Simulation summary

When α-tetrathiafulvalene (C6H4S4) (space group P2_1/c, #14) is calculated with rVV10, the volume is 13.6 Å³ per atom. In the lab, it shows a volume of 14.38 Å³/atom (290 K, diffraction).
When S2Sb (space group C2/m, #12) is calculated with DFT (LDA), the volume is 23.6 Å³ per atom.
When FeAu5 (space group C2/m) is calculated with DFT-r2SCAN, the volume is 16.9 Å³ per atom.
When ordered Rb0.5K0.5AgCl3 (space group P-1, #2) is calculated with DFT-r2SCAN (remark: doubtful: two programs disagree under PBEsol), the volume is 28.6 Å³ per atom.
We ran MACE-MPA-0 (machine-learned potential) on CrKO8S2 (space group P-3, #147) and found that its volume is 14.3 Å³ per atom.
We ran SCAN on GeMnZr (space group I4/mmm, #139) (+2.25% uniaxial strain along [001]) (remark: doubtful) and found that its volume is 16.6 Å³ per atom.
When Y4Hf3Ge3O18 (space group Cm) is calculated with DFT-PBEsol, the volume is 12.4 Å³ per atom.
When Al5Ga2Sb7 (space group R3m, #160) (+1% biaxial strain in the (0001) plane) is calculated with DFT-PBEsol, the volume is 29.6 Å³ per atom.
We ran DFT-PBEsol on Hf2NSc (space group P6_3/mmc, #194) (+1.5% biaxial strain in the (10-10) plane) and found that its volume is 17.5 Å³ per atom.
We ran DFT-PBEsol on Hg4Mg3STe6 (space group R3m, #160) and found that its volume is 32.5 Å³ per atom.
We ran DFT-r2SCAN on ordered Cd0.5Zn0.5Te (space group P-4m2, #115) (+2% uniaxial strain along [110]) and found that its volume is 31.9 Å³ per atom.
We ran rev-vdW-DF2 on ordered BiSe1.75S0.25 (space group Cm, #8) (-2.4% uniaxial strain along [010]) and found that its volume is 26.9 Å³ per atom.
We ran DFT-r2SCAN on AsCdNSi (space group I2_12_12_1, #24) and found that its volume is 17.6 Å³ per atom.
When BiCo2MgO6 (space group R3, #146) is calculated with PET-OMAD-S (machine-learned potential), the volume is 9.9 Å³ per atom.
We ran PBE+U on F6NiSn2 (space group Cmce, #64) and found that its volume is 15.5 Å³ per atom.
We ran DFT-r2SCAN on CsNbS4Tl2 (space group I-42m, #121) and found that its volume is 31.7 Å³ per atom.